According to revPBE+D3(BJ), ordered Ga$_{0.4}$Al$_{0.6}$As (#119) (biaxially strained by -1.6% in the (001) plane) (remark: doubtful) has an electron effective mass of 0.13 m_e.
At the DFT-PBE level, Ni$_{2}$Si (#225) (same cell size and shape as Pd$_{2}$Si) shows an average nearest-neighbour interatomic distance of 2.481 angstrom and a mean bond length between the Ni site and its 4 nearest neighbours of 2.481 angstrom.
According to DFT-r2SCAN, L12 In$_{3}$Y has a cell volume per atom of 24.6 Å3/atom. When it is measured, the volume is 24.33 Å³/atom (diffraction).
At the DFT-r2SCAN level, NiO$_{6}$Ta$_{2}$ (#2) (biaxially strained by +2% in the (001) plane) shows a largest local spin magnetic moment μ$_{spin}$ of 1.633 Bohr magnetons. Experimentally, unstrained NiO6Ta2 (P42/mnm) has an ordered moment of 1.6 μB (for Ni, 1.5 K, neutron powder diffraction).
At the PBE+D3 level, MgHgZn2Te4 (P-4m2) shows an electron effective mass of 0.08 m_e.
At the HSE06@PBE level, Y2O3 (P6/mmm) (started as P321) shows a calculated energy band gap of 3.60 eV. As measured, Y2O3 (Ia-3) has a band gap of 5.6 eV (approximate value).
According to MACE-MPA-0 (machine-learned potential), Zn8S7Se (P3m1) has a formation energy per atom of -0.80 eV/atom.
At the DFT-PBEsol level, IrNi$_{2}$PdSi$_{4}$ (#6) shows a cell volume per atom of 13.1 Å3/atom.
According to DFT-PBEsol, FeNiB (Fmmm) (-1.5% biaxial strain in the (100) plane) has a calculated energy band gap of 0.00 eV.
According to LAK, Fe$_{2}$Mn (#139) (-4.5% uniaxial deformation along [110], cell otherwise fixed) (remark: doubtful: it relaxed to a cell whose proportions differ from the given one's by over 8%) has a net spin moment of 3.10 Bohr magnetons per atom.
According to SCAN, ordered In$_{0.4}$Ga$_{0.4}$Al$_{0.2}$P (#160) has a hole effective mass m$_{h}$* harmonically averaged over directions of 0.245 m_e.
At the DFT-PBE level, Ga4N3As (Pmm2) (+1.5% shear strain between [010] and [100]) shows an electronic DOS in a window of about ±0.2 eV centered on the Fermi energy of 0.087 states/eV per atom, an elastic strain energy of 0.504 meV per atom and a shearing stress of 0.757 GPa.